{"compound": "HfTaNb2C4", "space_group": "#99", "system": "neutral Hf(Ta), 32-atom cell", "method": "DFT-r2SCAN", "D(E) averaged from about 0.4 eV below to about 0.4 eV above EF [states/eV per atom]": 0.281}
{"compound": "MnFeO2", "space_group": "I41/amd", "system": "(001) surface, 4.5 Å film", "method": "DFT-PBEsol", "total magnetic moment per atom [μ_B/atom]": 2.2}
{"compound": "Li4Mg8Ga3Ag", "space_group": "#221", "method": "PBE+D3(BJ)", "remark": "doubtful: it includes the strain energy of another functional's geometry", "mixing energy relative to LiMg2Ag and LiMg2Ga in the Fm-3m structure [meV per atom]": -17.75}
{"compound": "SnMgTiTe4", "system": "Al substituting for Sn in a sheet, 1 in 4", "method": "DFT-PBE", "a-axis length [Å]": 4.084, "thickness t measured between outermost atomic centres [Å]": 11.11, "mean dopant–neighbour distance over the 3 closest atoms [Å]": 2.816, "areal strain based on area per atom [%]": -1.228}
{"compound": "MoRu2Al", "space_group": "#225", "system": "(110) surface, 4.3 Å film", "method": "PET-OMat-S (machine-learned potential)", "surface energy per unit area [J/m^2]": 2.2}
{"compound": "molybdenum(IV) oxide", "space_group": "#227", "method": "DFT-PBEsol", "E_f [eV atom⁻¹]": -1.7, "measured": "MoO2 (monoclinic, P21/c): formation enthalpy = -590 kJ/mol (298 K)"}
{"compound": "ZnGeCl6", "space_group": "#5", "system": "2D sheet, 2 layers", "method": "PBEsol+D3", "ionization potential [eV]": 7.5}
{"compound": "VSSe", "space_group": "P63mc", "system": "P substituting for S, 1 in 8", "method": "PBE+D3(BJ)", "a-axis length [Å]": 3.208, "cell length c [Å]": 11.75, "mean dopant–neighbour distance over the 3 closest atoms [Å]": 2.341, "ΔV_atom/V_atom [%]": -0.624}
{"compound": "vacancy-ordered double perovskite cesium hexachlorotellurate", "system": "(111) surface, 12.5 Å film", "method": "DFT-HSE06", "computed VBM–CBM gap [eV]": 3.7, "measured": "bulk Cs2TeCl6 (Fm-3m): optical gap = 3.15 eV (powder, 300 K, UV-vis absorption)"}
{"compound": "Sn3ZnO4", "space_group": "#25", "method": "LAK", "electron effective mass [m0]": 0.46}
{"compound": "tetragonal tungsten silicide", "space_group": "#139", "system": "(110) surface, 9.1 Å film", "method": "DFT-PBEsol", "D(E) averaged from about 0.2 eV below to about 0.2 eV above EF [states/eV per atom]": 0.531}
{"compound": "open-framework elemental silicon (Si24)", "system": "neutral Va(Si) (site 1 of 3), 36-atom cell, from the pure elements", "method": "DFT-r2SCAN", "remark": "doubtful: it includes the strain energy of another functional's geometry", "E_form [eV]": 3.9}
{"compound": "ordered Ga0.25Al0.75As", "space_group": "#8", "system": "(010) surface, 6.0 Å film", "method": "DFT-r2SCAN", "computed VBM–CBM gap [eV]": 1.2, "measured": "bulk Ga0.25Al0.75As (alloy, F-43m): band gap = 2.0 eV (300 K, indirect, Schottky barrier photoresponse)"}
{"compound": "Si3CO8", "space_group": "C2", "system": "In substituting for Si (site 2 of 2), 1 in 12", "method": "DFT-PBEsol", "energy of substitution [eV]": 6.5}
{"compound": "Li4CaMgSi2", "space_group": "#160", "system": "(11-20) surface, 6.7 Å film", "method": "r²SCAN+D4", "remark": "doubtful: it includes the strain energy of another functional's geometry", "surface energy per unit area [J/m^2]": 0.8}
{"compound": "W3MoSi8", "space_group": "P2/m", "system": "As substituting for Si (site 4 of 4), 1 in 16", "method": "DFT-PBE", "energy of substitution [eV]": 1.3}
{"compound": "BaSeS", "space_group": "Cc", "system": "As substituting for S, 1 in 8", "method": "MACE-MPA-0 (machine-learned potential)", "energy of substitution [eV]": 0.8}
{"compound": "AuZnGa", "system": "(10-10) film, about 12 Å thick (on the ordered crystal's own axes), with Hg for the outermost Au", "method": "DFT-PBEsol", "work function [eV]": 4.5}
{"compound": "ordered Hg0.4Zn0.6S", "space_group": "#1", "system": "neutral Hg(S) (site 2 of 5), 30-atom cell", "method": "HSE03", "remark": "doubtful: the step to a band edge, which was taken from another method's bands, may not hold here", "computed E_LUMO − E_HOMO [eV]": 0.000}
{"compound": "TiMoN2", "space_group": "#187", "system": "(11-20) surface, 5.7 Å film", "method": "DFT-PBE", "surface energy per unit area [J/m^2]": 2.6}
{"compound": "HfGeSi4N8", "space_group": "#6", "method": "DFT-PBE", "mean interatomic distance between germanium and its 4 nearest neighbouring atoms [Å]": 1.859, "mean interatomic distance between hafnium and its 4 nearest neighbouring atoms [Å]": 1.989}
{"compound": "ordered Ta0.5Nb0.5Ga3", "space_group": "#123", "system": "Cd(Ga) (next to 8 Ga and 4 Ta), 1 in 24", "method": "DFT-r2SCAN", "a-axis length [Å]": 3.810, "cell length c [Å]": 8.708, "mean dopant–neighbour distance over the 12 closest atoms [Å]": 2.854, "ΔV_atom/V_atom [%]": 1.281}
{"compound": "TaMoS2Se2", "space_group": "P-6m2", "system": "P substituting for S, 1 in 8", "method": "DFT (LDA)", "remark": "doubtful: it includes the strain energy of another functional's geometry", "energy of substitution [eV]": 2.2}
{"compound": "NbMn", "system": "(010) thin film, about 11 Å thick ({110} on the underlying cubic axes)", "method": "vdW-DF-cx", "total magnetic moment per atom [μ_B/atom]": 0.4}
{"compound": "ordered Ge0.5Si0.5O2", "space_group": "#113", "system": "neutral Va(Si), 24-atom cell", "method": "DFT-PBE", "average outward movement of the atoms coordinating the defect site [Å]": 0.116, "largest atomic shift in the host crystal [Å]": 0.154}
{"compound": "ordered PbS0.25Se0.75", "space_group": "#123", "system": "neutral Se(S), 32-atom cell, from the pure elements", "method": "MACE-MPA-0 (machine-learned potential)", "E_form [eV]": -0.1}
{"compound": "Mn2IrGe", "space_group": "#216", "method": "PET-OMat-S (machine-learned potential)", "Voigt–Reuss–Hill shear modulus [GPa]": 86.40, "VRH-averaged elastic modulus E [GPa]": 228.6, "C11 [GPa]": 297.1, "C12 [GPa]": 174.5, "C44 [GPa]": 108.7, "polycrystalline Poisson's ratio ν (Hill average)": 0.323}
{"compound": "K2CaC2O6", "space_group": "R-3m", "system": "Ba substituting for K, 1 in 8", "method": "DFT-r2SCAN", "remark": "doubtful: the moment doesn't fit the electron count, so bands are partly filled on this k-mesh", "net μ_spin per cell [Bohr magnetons]": 0.750, "largest local spin magnetic moment μ_spin [Bohr magnetons]": 0.067}
{"compound": "ordered Cd0.2Hg0.8S0.2Te0.8", "space_group": "#8", "method": "PET-MAD-S 1.6 (machine-learned potential)", "transverse elastic wave velocity in the polycrystal [km/s]": 1.322, "θD^el [K]": 137.6}
{"compound": "ordered TiCl1.5Br1.5", "system": "2D sheet", "method": "DFT-PBE", "a-axis length [Å]": 6.352, "thickness t measured between outermost atomic centres [Å]": 2.898}
{"compound": "PdTeSe", "space_group": "#156", "system": "(11-20) surface, 7.9 Å film", "method": "DFT-PBEsol", "D(E) averaged from about 0.2 eV below to about 0.2 eV above EF [states/eV per atom]": 0.549}
{"compound": "C40 tantalum disilicide", "system": "(0001) surface, 6.6 Å film", "method": "SevenNet-0 (machine-learned potential)", "surface energy per unit area [J/m^2]": 1.7}